## C5Si [P-3m1]
GFN1-xTB (tight binding) results
V/N: 7 Å^3/atom

## K2SnCl6 (potassium tin chloride) [Fm-3m, #225], +1.2% uniaxial strain along [110]
PW91 results
V/N: 30 Å^3/atom
measured: unstrained K2SnCl6 (Fm-3m): volume 27.64 Å³/atom (diffraction)

## Ca-Au compound CaAu5 [F-43m, #216]
CHGNet 0.3.0 (machine-learned potential) results
V/N: 20 Å^3/atom

## wurtzite ZnTe, +2.4% biaxial strain in the (0001) plane
PBE results
V/N: 31 Å^3/atom
measured: unstrained ZnTe (P63mc): volume 27.59 Å³/atom (diffraction)

## AlTaO4 (aluminum tantalum oxide) [P2/c, #13]
PBE results
minimum distance from Al to any other atom: 1.911 Å

## Al2AsP [P3m1]
PBEsol results
remark: without LO-TO splitting
top zone-centre optical mode: 413 1/cm

## MgAl4ZrN6 (magnesium aluminum zirconium nitride) [Cm, #8]
PBEsol results
electron effective mass: 0.96 m0

## AgInS2 (silver indium sulfide) [P3m1, #156]
PET-OMat-S (machine-learned potential) results
structural energy difference relative to the I-42d form: 91.73 meV per atom

## TiMoN2 (titanium molybdenum nitride) [P-6m2, #187], +2.4% uniaxial strain along [1-100], other dimensions held
PBEsol results
theoretical band gap: 0.0 eV

## cubic Li3Bi, -1.2% biaxial strain in the (001) plane
PBEsol results
V/N: 18 Å^3/atom

## Sc3AlN [Pm-3m], on the lattice of Sc3InN
MACE-MPA-0 (machine-learned potential) results
longitudinal wave speed cL in a polycrystal: 7.500 km s⁻¹
polycrystalline transverse sound velocity: 4.717 km s⁻¹
θD^el: 590.6 K

## ordered MoS0.5Se1.5 [P-3m1, #164], +1.6% biaxial strain in the (0001) plane
GFN1-xTB (tight binding) results
remark: doubtful: it relaxed to a cell whose proportions differ from the given one's by over 8%
V/N: 20 Å^3/atom